DFT results

Crystal	Space group	System	Functional	Remark	Result	experiment
1T'-tantalum(IV) telluride	C2/m	(2 0 1̄) face	r²SCAN+rVV10	-	work function Φ 4.93 eV	-
orthorhombic K₂Zn(N₃)N	Pbam	-	r²SCAN+rVV10	-	atomic volume 18.4 Å³ per atom	-
orthorhombic Mg₂In₁₂Sn₁₀PTe₂₃	Imm2	(0 0 1) face	r²SCAN+rVV10	-	E_surf 0.46 J/m2	-
rhombohedral Ti₂TaAu₂N₂	R3̄m	-	r2SCAN	-	ρ 12.52 g cm⁻³; energy of cohesion 5.80 eV atom⁻¹; electronic DOS g(EF) 0.526 per eV per atom	-
LuIn3O6	R32	-	r2SCAN	-	formation enthalpy -2.32 eV atom⁻¹	-
chalcopyrite MnSnAs₂	-	-	r2SCAN	-	incompressibility 56 GPa	-
trigonal K₃NaFeWO₈	P3m1	-	r²SCAN+U	the crystal is unstable	O₂ release energy -1.70 eV per molecule	-
rhombohedral Ba₂Pt₃Ag₆Cd₈	R3̄m	-	r²SCAN-L	-	ρ 9.61 g cm⁻³; electronic DOS g(EF) 0.49 per eV per atom	-
tetragonal WMn₄Ge₄	I4/m	-	r2SCAN	-	incompressibility 42 GPa	-
hexagonal HgP₂	P6₃/mmc	-	r²SCAN+rVV10	-	atomic volume 22.5 Å³ per atom	-
orthorhombic CaNiSi₂	Cmcm	(1 1 0) face, without spin polarization	r2SCAN	-	work function Φ 3.03 eV	-
cubic Nb₃Ru	Fm3̄m	(3 3 1) face	r2SCAN	-	E_surf 2.75 J/m2	-
trigonal Bi₂Te₃ (dibismuth tritelluride)	P3̄1c	-	r²SCAN+D4	-	interlayer sliding barrier 0.48 meV Å⁻²; interlayer sliding barrier (at the harder gap if there are two) 0.48 meV Å⁻²	-
rhombohedral BSe (boron monoselenide)	R3̄m	-	r²SCAN+D4	-	shear modulus μ 38 GPa; elastic modulus (E) 91 GPa	-
ZrRhAs	Pnma	(112) surface	r2SCAN	-	work function Φ 4.20 eV	-
LiAl3P2Te2	P-4m2	-	r²SCAN+rVV10	-	incompressibility 53 GPa	-
orthorhombic PbO₂ (plumbic oxide)	Pbcn	-	r2SCAN	-	atomic volume 13.9 Å³ per atom	PbO2 (P42/mnm): volume = 13.88 Å³/atom (diffraction)
monoclinic CdBe₄Te₅	P2₁	(2 0 1̄) face	r²SCAN+rVV10	-	IP 5.53 eV	-
monoclinic Mg₂InAl₃Te₄Se₄	P2	(1 0 0) face	r²SCAN+rVV10	-	E_surf 0.66 J/m2	-
monoclinic K₂Na₂GaVN₄	P2₁/c	-	r2SCAN	-	incompressibility 60 GPa	-
Sr5N3	Cmcm	-	r²SCAN+rVV10	the magnetic order is undecided	maximum magnetic moment on an individual atom 0.06 μ_B; net magnetization 0.04 T; absolute spin polarisation at the Fermi level 61 %	-
tetragonal Pd₅Au₄Sn	P4/m	(3 1 0) face	r2SCAN	-	E_surf 1.31 J/m2	-
tetragonal AlO(OH) (aluminium oxide hydroxide)	I4/m	-	r2SCAN	-	shear modulus μ 55 GPa; elastic modulus (E) 143 GPa	AlO(OH) (Pmn21): shear modulus = 145.2 GPa (single crystal, Brillouin scattering)
Heusler ScPd₂In	Fm3̄m	-	r2SCAN	-	incompressibility 133 GPa	-